Simulation summary

Crystal, Space group, System, Method, Remark, Result, experimental value
BaPbHf₂O₆, No. 123, -3% (001) biaxial strain, DFT-LDA, doubtful, orientationally averaged effective hole mass (harmonic average) 1.442 m_e, -
CoCuSi₂, No. 26, +2.25% (001) biaxial strain, DFT (PBEsol), -, cell volume per atom 12.5 Å³ per atom, -
SrHF, F-43m, +1.5% biaxial strain in the (001) plane, AM05, -, calculated smallest direct gap 4.637 eV, -
PbV₂P₄O₁₄, No. 2, -, PBE+U, -, length of lattice vector a 4.898 angstrom; unit-cell edge length b 7.198 angstrom; lattice constant c 8.098 angstrom, "a = 4.804, b = 7.113, c = 7.898 Å (single crystal, single-crystal X-ray diffraction, on the paper's own axes)"
ReMoO₆, No. 123, -, PET-MAD-S 1.6 (machine-learned potential), -, stiffness matrix element C44 65.27 GPa, -
TiWRu₂, No. 51, -, DFT (PBE), -, calculated band-gap energy 0.00 eV, -
LaY, No. 187, "under biaxial strain of +3.6% in the (0001) plane, other dimensions fixed", SCAN, -, DOS near E_F (about ±0.2 eV) 1.969 states/eV per atom; average Fermi velocity 2.694 10⁵ m/s; mean in-plane stress (negative in compression) 2.269 GPa, -
CuAu-ordered GaAlN₂, No. 115, -, DFT (PBE), -, wavenumber of the lowest-lying optical phonon at the Brillouin zone centre (negative if imaginary) 249.9 cm⁻¹; mean clamped-ion dielectric constant 5.225; mean long-wavelength refractive index 2.286; Δn (n_e − n_o) -0.004, "Al0.5Ga0.5N (alloy, P63mc): electronic permittivity 4.4 (film, in the basal plane, infrared ellipsometry)"
PdCu₇In₄, No. 164, uniaxially strained by -0.5% along [112̄0], r2SCAN meta-GGA, -, DOS near E_F (about ±0.4 eV) 0.218 states/eV per atom, -
PbI2, -, sheet, r2SCAN meta-GGA, -, length of lattice vector a 4.624 angstrom; average nearest-neighbor distance ⟨d_NN⟩ 3.256 angstrom; vertical height h between the lowest and highest atoms 3.726 angstrom, -
cubic K₃Bi, -, -, PBE0, -, calculated band-gap energy 1.39 eV, -
orthorhombic tridymite (SiO₂), No. 20, uniaxially strained by +1.2% along [100], DFT-LDA, -, calculated smallest direct gap 5.802 eV, "unstrained SiO2 (P42/mnm): optical gap 8.75 eV (single crystal, 290 K, optical absorption threshold)"
Ti₃MoN₂, No. 44, uniaxially strained by +0.75% along [010], r2SCAN meta-GGA, -, cell volume per atom 12.5 Å³ per atom, -
AlTlS₂, No. 194, -, r2SCAN meta-GGA, -, theoretical density 5.920 g/cm^3; average nearest-neighbor distance ⟨d_NN⟩ 2.630 angstrom; length of lattice vector a 3.576 angstrom; lattice constant c 14.97 angstrom; average distance from the Al site to its 6 nearest neighbors 2.440 angstrom, -
BaTi₂SnO₆, No. 225, -, HSE06 hybrid DFT, -, calculated band-gap energy 2.48 eV, -
CaF2-type NiSi₂, -, -0.75% (001) biaxial strain, DFT (PBE), -, theoretical density 4.743 g/cm^3; average nearest-neighbor distance ⟨d_NN⟩ 2.355 angstrom; shortest Si–neighbor distance in the first coordination shell 2.355 angstrom; distance from Si to its farthest first-shell neighbor 2.355 angstrom; perpendicular strain ε_⊥ along the (001) normal 1.168 %, "unstrained NiSi2 (C1 (CaF2 type), Fm-3m): density 4.84 g/cm³"
HgIn₂Se₄, No. 39, -, DFT (PBE), -, calculated smallest direct gap 0.361 eV, HgIn2Se4 (I-4): band gap 1.45 eV
CoRu, Pm-3m, on the lattice of CoFe, DFT (PBE), -, maximum local spin moment 1.224 μ_B, -
In₃Ga₂P₃As₂, No. 44, -0.75% (010) biaxial strain, DFT-LDA, -, distance from As to its farthest first-shell neighbor 2.572 angstrom; perpendicular strain ε_⊥ along the (010) normal 0.518 %, -
PdNiAgIn₂, No. 156, -, WC, -, calculated band-gap energy 0.00 eV, -
CaTi₃O₆, No. 123, keeping the BaTi₃O₆ lattice, DFT (PBEsol), -, average nearest-neighbor distance ⟨d_NN⟩ 2.088 angstrom; average distance from the Ca site to its 12 nearest neighbors 2.785 angstrom, -
Pb₂CdS₂Se, No. 156, -, AM05, -, calculated band-gap energy 0.60 eV, -
TaWMo₂N₄, No. 156, uniaxially strained by +0.5% along [0001], DFT (PBEsol), -, average transverse strain -0.119 %, -
Hf₃ZrO₈, No. 111, uniaxially strained by -2% along [001], r2SCAN meta-GGA, -, static dielectric constant κ 67.4, -
Cu2SiP2Cl2, Fmm2, -, WC, doubtful: it includes the strain energy of another functional's geometry, formation energy -0.20 eV/atom, -
PdNiGe, No. 156, -1.6% (0001) biaxial strain, MACE-MPA-0 (machine-learned potential), -, strain energy E_s 3.581 meV/atom; mean in-plane stress (negative in compression) -2.529 GPa, -
orthorhombic CdSnO₃, -, -, SevenNet-0 (machine-learned potential), -, cell volume per atom 12.7 Å³ per atom, -
Al2SnO5, P-1, +1.6% biaxial strain in the (001) plane, DFT (PBE), -, calculated band-gap energy 2.21 eV, -
HfTi₆N₇, No. 12, uniaxially strained by -1.6% along [001], GFN1-xTB (tight binding), -, "strain energy E_s 1.911 meV/atom; uniaxial stress (+ tensile, − compressive) -4.444 GPa", -
Sb2Sn2O7, Fd-3m, -, DFT (PBEsol), -, wavenumber of the lowest-lying optical phonon at the Brillouin zone centre (negative if imaginary) -207.9 cm⁻¹, -
Ba2BiSbO6, Fm-3m, "+2.4% biaxial strain in the (001) plane, other dimensions held", PBEsol+D3, -, calculated smallest direct gap 2.325 eV, -
Nb₄AlC₃ MAX phase, -, under an applied pressure of 4 GPa, DFT (PBE), -, calculated band-gap energy 0.00 eV, "Nb4AlC3 (Ti4AlN3 type, P63/mmc) at ambient pressure: band gap 0 eV (metallic, no gap)"